compound & space group & system & functional & remark & result & experiment \\
\hline
rhombohedral La$_2$YPt$_2$ & R-3, No. 148 & - & r²SCAN & - & K$_0$ 64 GPa & - \\
triclinic Ba$_2$Sc$_2$(B$_2$O$_5$)(BO$_3$)$_2$ & P-1, No. 2 & - & r²SCAN & - & cell volume per atom 12.4 Å³/atom & Ba2Sc2(B2O5)(BO3)2 (C2/c): volume 12.30 Å³/atom (diffraction) \\
orthorhombic CsNb$_2$O$_5$ & Pnma, No. 62 & (001) slab, slab: large & learned potential, on a structure that it relaxed and DFT didn't & - & CO adsorption energy from a machine learning potential (structure relaxed with that potential, not DFT) -0.26 eV & - \\
monoclinic RbTh$_2$(AsO$_4$)$_3$ & C2/c, No. 15 & - & r²SCAN & - & formation energy from the elements -2.45 eV per atom & - \\
cubic WPt$_7$ & Fm-3m, No. 225 & - & r²SCAN & - & formation energy from the elements -0.06 eV per atom & - \\
tetragonal Ba$_5$Y$_8$Mn$_4$O$_{21}$ & I4/m, No. 87 & - & r2SCAN+U & - & magnetization M 0.00 μB per atom & - \\
Ba2OsO6 & I4/m & no spin & r²SCAN & - & computed E$_g$^dir 1.48 eV & - \\
K12(AsO5)(AsO4)3 & P1 & - & r2SCAN+rVV10 & - & cell volume per atom 17.3 Å³/atom & - \\
monoclinic Li$_4$Sr$_2$CaSi$_2$N$_6$ & Cm, No. 8 & site: Sr & an estimate of Ce³⁺'s light (PBEsol ΔSCF and a learned potential's force constants, scaled to measurement) & - & estimated Ce³⁺ 5d→4f emission energy 1.96 eV & - \\
orthorhombic La$_3$Bi$_5$O$_8$I$_4$Br$_4$ & Cmm2, No. 35 & Pb dopant on a Bi site (Pb$_{Bi}$) & r2SCAN+rVV10, against HSE06's band edges & - & dopant acceptor level above the VBM 0.19 eV; deepest defect transition level, from the nearer of the VBM and CBM 0.19 eV & - \\
trigonal KTh$_2$Te$_2$Se & P-3m1, No. 164 & - & r²SCAN & - & cell volume per atom 33.0 Å³/atom & - \\
rhombohedral Y$_2$Ru$_3$Ir & R-3m, No. 166 & - & r²SCAN & - & cell volume per atom 17.7 Å³/atom & - \\
CdAl3SnAs5 & P1 & - & r2SCAN+rVV10 & - & magnetization M 0.00 μB per atom & - \\
orthorhombic CuInSiS$_4$ & Cmcm, No. 63 & - & r2SCAN+rVV10 & - & magnetization M 0.00 μB per atom & - \\
BaAl2C2 & P21/m & - & HSE06 & - & computed bandgap energy 1.18 eV & - \\
triclinic Tl$_2$Hf$_2$O$_5$ & P-1, No. 2 & - & r²SCAN & - & mass per unit volume 9.44 g/cm^3; decomposition energy (negative if stable) 89 meV atom⁻¹; cohesive energy per atom 6.12 eV per atom & - \\
KLaNb4O12 & Pmc21 & - & r²SCAN & - & formation energy from the elements -3.05 eV per atom & - \\
orthorhombic AcInGe & Cmcm, No. 63 & - & r²SCAN & - & computed bandgap energy 0.00 eV & - \\
rhombohedral Cs$_4$Ge$_4$Ta$_2$O$_{15}$ & R-3m, No. 166 & - & HSE06 & - & computed bandgap energy 4.77 eV & - \\
rhombohedral Sc$_3$Hf$_{11}$C$_{13}$ & R3m, No. 160 & - & r²SCAN & the magnetic order is undecided & magnetization M 0.03 μB per atom & - \\
cubic Sc$_8$Ag$_4$Ga$_3$Sn & Pm-3m, No. 221 & - & r²SCAN & - & shear modulus μ 43 GPa; Young's modulus E 111 GPa & - \\
tetragonal Zr$_8$Sn & I4/mmm, No. 139 & - & r²SCAN & - & K$_0$ 98 GPa & - \\
orthorhombic TlTaF$_8$ & Fmm2, No. 42 & - & r2SCAN+rVV10 & - & mass per unit volume 6.87 g/cm^3; decomposition energy (negative if stable) 1 meV atom⁻¹; cohesive energy per atom 4.70 eV per atom & - \\
trigonal SnSi$_{23}$ & P3m1, No. 156 & - & G0W0 with spin-orbit coupling & - & computed bandgap energy 1.15 eV & - \\